{"compound": "BaCo3(P2O7)2", "space_group": "#14", "method": "r2SCAN+U", "ΔHf [eV/atom]": -2.40}
{"compound": "KCuZrS3", "space_group": "#63", "method": "HSE06 hybrid DFT", "ΔHf [eV/atom]": -1.44}
{"compound": "NbV", "space_group": "#221", "method": "r2SCAN meta-GGA", "ΔHf [eV/atom]": 0.03}
{"compound": "YNiGa3", "space_group": "#62", "method": "r2SCAN meta-GGA", "ΔHf [eV/atom]": -0.62}
{"compound": "CaHfN2", "space_group": "#166", "method": "r2SCANh", "ΔHf [eV/atom]": -1.82}
{"compound": "TaTc", "space_group": "#221", "method": "r2SCAN meta-GGA", "ΔHf [eV/atom]": -0.58}
{"compound": "alpha-lithium metaaluminate", "space_group": "#166", "method": "HSE06+D3", "ΔHf [eV/atom]": -2.96, "experiment": "LiAlO2 (P41212): formation enthalpy = -1190 kJ/mol (298 K, Kubaschewski's thermochemical tables)"}
{"compound": "Li2C2H2N10·3H2O", "space_group": "#2", "method": "r2SCAN+D4", "ΔHf [eV/atom]": -0.45}
{"compound": "Li2ZnSiTe4", "space_group": "#121", "method": "r2SCAN+rVV10", "ΔHf [eV/atom]": -0.59}
{"compound": "Sc3TlB", "space_group": "#221", "method": "r2SCAN+rVV10", "ΔHf [eV/atom]": -0.45}
{"compound": "Nd2Zn15Ge2", "space_group": "#166", "method": "DFT (PBEsol)", "ΔHf [eV/atom]": -0.23}
{"compound": "In3Se2", "space_group": "#166", "method": "r2SCAN+rVV10", "ΔHf [eV/atom]": -0.48}